Calculated properties

| Compound | Symmetry | Case | Functional | Remark | Result | experiment |
|---|---|---|---|---|---|---|
| Nb3NiMo4 | P4/mmm | - | GGA-PBEsol | - | C33 385.8 GPa; C44 66.27 GPa; ν$_{VRH}$ 0.340; v$_L$ (polycrystal) 5.996 km/s; S-wave velocity of the polycrystalline material 2.956 km/s; Debye temperature from elastic constants 396.4 K | - |
| Na$_3$TeF | #221 | under biaxial strain of -1.6% in the (001) plane | HSE12+SOC | - | wavenumber of the lowest-lying optical phonon at the Brillouin zone centre (negative if imaginary) 111.2 1/cm | - |
| Al4CO4 | Cmc21 | - | MS-PBEl | - | volume per atom 12.6 Å³/atom | volume = 12.46 Å³/atom (diffraction) |
| CdI2-type SiS$_2$ | - | +0.5% strain applied along the [11$\bar{2}$0] axis | ωB97X | - | calculated minimum direct band gap 7.564 eV | - |
| Sr$_5$CaAs$_4$P$_2$ | #38 | - | TM | doubtful: the gap is so narrow that the bands may be inverted | directionally averaged hole effective mass (harmonic mean) 0.554 m0 | - |
| marcasite FeS$_2$ | - | at a pressure of 2 GPa | HSE | - | calculated E$_{gap}$ 2.18 eV | - |
| W$_3$Ru intermetallic | #71 | with the lattice vectors of V$_3$Ru | HSE | - | calculated E$_{gap}$ 0.00 eV | - |
| VPtAl$_2$ intermetallic | #123 | - | r²SCAN-L | - | volume per atom 14.2 Å³/atom | - |
| CaZn3Ga | I4mm | - | r²SCAN-L | doubtful: it includes the strain energy of another functional's geometry | heat of formation -0.32 eV/atom | - |
| hexagonal La3CuSnSe7 | P63 | - | HISS | - | calculated E$_{gap}$ 2.58 eV | - |
| Zn$_4$AsPN$_6$ | #8 | under biaxial strain of +2% in the (010) plane | PET-OMAD-S (machine-learned potential) | - | strain energy 8.849 meV atom⁻¹; average in-plane stress (σ$_{xx}$ + σ$_{yy}$)/2 (tensile > 0) 6.416 GPa | - |
| zinc sulfide ZnS | #156 | under biaxial strain of -0.5% in the (10$\bar{1}$0) plane | Stillinger-Weber (force field) | without LO-TO splitting | highest optical phonon frequency at Γ 476 1/cm | unstrained ZnS (F-43m): highest zone-centre phonon = 277 cm⁻¹ (Raman scattering at room temperature) |